First-principles data

## SnMo$_{2}$O$_{8}$ (space group No. 14)
HSE06 hybrid DFT results
calculated minimum direct energy gap: 2.90 eV

## MgRhIn (space group No. 131)
r2SCAN meta-GGA results
E$_{form}$: -0.51 eV per atom

## ScMnNi$_{2}$ (space group No. 123)
r2SCAN meta-GGA results
E$_{form}$: -0.34 eV per atom

## Ti$_{6}$Al$_{2}$O (space group No. 164)
r2SCAN meta-GGA results
magnetic moment: 0.00 Bohr magnetons per atom

## Ba12Hf6Zr5TiO36 (space group Pmmm)
DFT (PBEsol) results
elastic shear modulus: 103 GPa
Young's modulus E: 256 GPa

## Li$_{3}$Pd$_{2}$H$_{7}$ (space group No. 139)
r2SCAN meta-GGA results
E$_{form}$: -0.30 eV per atom

## BaSrLa$_{2}$O$_{4}$ (space group No. 123)
r2SCAN meta-GGA results
E$_{form}$: -2.88 eV per atom

## Ca$_{2}$PtO$_{4}$ (space group No. 55)
r2SCAN meta-GGA results
E$_{form}$: -2.21 eV per atom

## tetragonal tungsten silicide
r2SCAN meta-GGA results
density: 9.90 g/cc
atomization energy per atom: 6.08 eV per atom
N(E$_{F}$): 0.064 per eV per atom
experiment: density 9.87 g/cm³ (tetragonal, theoretical density)

## Zr$_{3}$GeC (space group No. 63), spin-orbit: if heavy
phonons alone in r2SCAN, at 300 K results
phonon contribution to the electrical resistivity at 300 K at the r2SCAN level, with any spin-orbit coupling (SOC) correction included: 31.07 μΩ cm
electron mean free path λ at 300 K (r2SCAN, with any SOC correction): 5.1 nm

## Bi$_{2}$ZnO$_{4}$ (space group No. 135)
r2SCANh results
E$_{form}$: -1.32 eV per atom

## ZnBe$_{2}$Se$_{3}$ (space group No. 156)
r2SCAN+rVV10 results
calculated band-gap energy: 2.69 eV

## Co3BeSi4 (space group R3m)
r2SCAN with the coupling to phonons results
electronic specific heat coefficient γ calculated with r2SCAN: 15.15 mJ/(mol K²)

## ZnPbP$_{8}$ (space group No. 11), (10$\bar{2}$) surface
r2SCAN meta-GGA results
surface energy per unit area: 0.46 J m⁻²

## Al$_{2}$SeO$_{6}$ (space group No. 162)
r2SCAN meta-GGA results
E$_{form}$: -1.89 eV per atom

## SrHgZn$_{4}$ (space group No. 187), (21$\bar{3}$0) surface
r2SCAN meta-GGA results
surface energy per unit area: 0.82 J m⁻²

## LaMgZnNbN$_{4}$ (space group No. 144), wavelength: 589
HSE06 hybrid DFT results
n(589 nm, HSE06): 2.55
Δn at 589 nm (HSE06 bands): 0.002

## BeAl$_{2}$C$_{2}$ (space group No. 122)
r2SCAN meta-GGA results
V/N: 10.0 Å³ per atom

## Cu$_{2}$InAlSeS$_{3}$ (space group No. 1)
r2SCAN meta-GGA results
density: 4.50 g/cc
decomposition energy (negative if stable): 26 meV atom⁻¹
atomization energy per atom: 3.90 eV per atom

## ZnAl3GeN5 (space group Cm)
r2SCAN meta-GGA results
E$_{form}$: -1.06 eV per atom

## Sb2Te3 (space group P63mc)
r2SCAN+rVV10 results
bulk modulus B: 31 GPa
experiment: Sb2Te3 (R-3m): bulk modulus 40 GPa (equation of state with B' = 4.0)

## Lu$_{5}$Ir$_{3}$ (space group No. 193)
r2SCAN meta-GGA results
V/N: 21.6 Å³ per atom

## arsenious oxide (space group No. 4)
r2SCAN+D4 results
frequency of the softest optical mode at the Brillouin-zone center: 32 cm⁻¹
ω$_{max}$(Γ) with LO–TO splitting: 842 cm⁻¹
minimum eigenvalue of the static dielectric tensor: 5.12

## NiBe$_{2}$ (space group No. 227)
DFT (PBEsol) results
magnetic moment: 0.00 Bohr magnetons per atom